Simulation summary

ordered W0.75Mo0.25Se2 (space group Pmm2), (010) plane strained biaxially by +4.5%, remaining dimensions unchanged
functional: GFN1-xTB (tight binding)
average electron effective mass: 0.80 m₀

otavite (cadmium carbonate) (space group R-3c), (10-10) plane strained biaxially by -3.6%, remaining dimensions unchanged
functional: PBE
mean nearest-neighbour distance: 1.486 angstrom
shortest C nearest-neighbour distance: 1.292 angstrom
longest center-to-vertex distance in the C coordination polyhedron: 1.293 angstrom

MgCd2Zn2Te5 (space group Imm2), +2% biaxial strain in the (001) plane
functional: PBEsol
calculated smallest valence-to-conduction band gap at the same k-point: 1.021 eV

IrTiO4 (space group Cmmm), uniaxially strained by +1.5% along [001], zero transverse strain
functional: PBEsol
calculated Eg: 0.0 eV

Al2O3 (space group R-3), +2% uniaxial strain along [0001], other dimensions held
functional: r²SCAN
orientationally averaged effective hole mass (harmonic average): 2.114 m₀

rhombohedral germanium selenide
functional: LDA
E − E_rocksalt: -4.94 meV atom⁻¹

indium tantalate (InTaO4) (space group P-4m2)
functional: LDA
E_form: -2.6 eV atom⁻¹

Sr3Zr2SnO9 (space group P4/mmm)
functional: TPSS
average electron effective mass: 0.42 m₀

NaCl-type yttrium antimonide, with the lattice vectors of YBi
functional: CHGNet 0.3.0 (machine-learned potential)
compression modulus: 34 GPa
lab value: YSb (Fm-3m): bulk modulus = 58 GPa (synchrotron powder X-ray diffraction under pressure)

ordered SnS1.5Te0.5 (space group R-3m)
functional: SevenNet-l3i5 (machine-learned potential)
E_form: -0.3 eV atom⁻¹

HfLa2N2Te2 (space group P-6m2)
functional: r²SCAN
E_form: -1.2 eV atom⁻¹

Sn3Pb2BaO9 (space group P4/mmm)
functional: PBE
remark: doubtful
calculated Eg: 0.9 eV

ordered In0.25Ga0.75Se (space group P3m1)
functional: PBE+D3(BJ)
E_form: -0.5 eV atom⁻¹

AlCuTi2 (space group Cmmm), at 6 gigapascals
functional: optB88-vdW
DOS within ~0.2 eV of EF: 1.031 states/eV per atom
mean Fermi velocity ⟨vF⟩: 3.055 10⁵ m/s

NbVHf2O8 (space group Pmm2)
functional: PET-OMat-S (machine-learned potential)
volume: 11 Å3/atom

zeta-niobium pentoxide, -1% strain applied along the [100] axis
functional: PBE
calculated smallest valence-to-conduction band gap at the same k-point: 2.693 eV
lab value: unstrained Nb2O5 (orthorhombic T-phase, Pbam): band gap = 3.42 eV (powder, UV-vis spectroscopy)